With r2SCAN meta-GGA, we obtain for Mg3CdS4 (space group P-43m, No. 215) (-2.25% uniaxial strain along [001]) an average volume per atom of 23 Å3/atom.
Calculations on Sr3Ti2ZrO9 (space group P-3m1, No. 164) with r2SCAN+rVV10 yield an average volume per atom of 13 Å3/atom.
Calculations on Zr2Pt2GaSb (space group I-42d) (at 4 GPa) with DFT (PBEsol) yield an average volume per atom of 20 Å3/atom.
Calculations on PtAu5 (space group Cmmm, No. 65) (-1.2% biaxial strain in the (100) plane) with DFT (PBEsol) yield an average volume per atom of 17 Å3/atom.
With r2SCAN meta-GGA, we obtain for Rh2CuInB (space group P4/mmm) an average volume per atom of 13 Å3/atom.
Calculations on wurtzite CdS (space group P63mc, No. 186) (+1% uniaxial strain along [11-20]) with DFT (PBEsol) yield an average volume per atom of 25 Å3/atom. When unstrained CdS (P63mc) is measured, the volume is 25.12 Å³/atom (diffraction).
Calculations on LiPdAl2 (space group Fm-3m) with PET-OMat-S (machine-learned potential) yield an average volume per atom of 14 Å3/atom. When LiPdAl2 (Fm-3m) is measured, the volume is 13.81 Å³/atom (diffraction).
With HSE06 hybrid DFT, we obtain for Cu2HgSnSeS2Te (space group Cm, No. 8) an average volume per atom of 25 Å3/atom.
With DFT (PBEsol), we obtain for Zn2CdAl3Bi3Te3 (space group Cm, No. 8) an average volume per atom of 31 Å3/atom.
With DFT (PBEsol), we obtain for VMo5 (space group Cmmm, No. 65) an average volume per atom of 15 Å3/atom.
With OFR2, we obtain for MgTiRuIr (space group F-43m, No. 216) (+1% biaxial strain in the (111) plane) an average volume per atom of 15 Å3/atom.
Calculations on HfSiC2 (space group P63mc, No. 186) (at 10 GPa) with PET-MAD-S 1.6 (machine-learned potential) yield an average volume per atom of 12 Å3/atom.
Calculations on Cu2CdTiS4 (space group I-42m) (-0.5% uniaxial strain along [100]) with PET-OMat-S (machine-learned potential) yield an average volume per atom of 20 Å3/atom.
With PET-OMat-S (machine-learned potential), we obtain for MnIr3 (space group P4/mmm) (remark: not the ground state) an average volume per atom of 14 Å3/atom.
Calculations on HfZrTa2Ge2 (space group I4mm, No. 107) (+1% uniaxial strain along [110]) with optB86b-vdW yield an average volume per atom of 18 Å3/atom.
With HSE06 hybrid DFT, we obtain for CdP2 (space group P63/mmc, No. 194) an average volume per atom of 22 Å3/atom. Experiment gives CdP2 (Pna21) a volume of 23.07 Å³/atom (diffraction).
With r2SCAN meta-GGA, we obtain for WNbGe2 (space group P-6m2, No. 187) an average volume per atom of 16 Å3/atom.
Calculations on CdHg4SeTe4 (space group R3m, No. 160) (+1.5% biaxial strain in the (11-20) plane) with SOGGA11 yield an average volume per atom of 38 Å3/atom.
With r2SCAN+D3(BJ)-ATM, we obtain for Ca6S5Se (space group C2/m) (at 2 GPa) an average volume per atom of 23 Å3/atom.
With r2SCAN meta-GGA, we obtain for Mo4WRu (space group P4/mmm, No. 123) an average volume per atom of 15 Å3/atom.
With BEEF-vdW, we obtain for CuIn2 (space group Fm-3m, No. 225) an average volume per atom of 23 Å3/atom.
Calculations on Ga2AlBN4 (space group P-42m, No. 111) (-0.75% biaxial strain in the (001) plane) with DFT (PBEsol) yield an average volume per atom of 10 Å3/atom.
Calculations on LaGaAl3 (space group Fmm2, No. 42) with PBEsol+U yield an average volume per atom of 20 Å3/atom.
With SCAN+rVV10, we obtain for BaZn2Sb (space group P4mm, No. 99) an average volume per atom of 28 Å3/atom.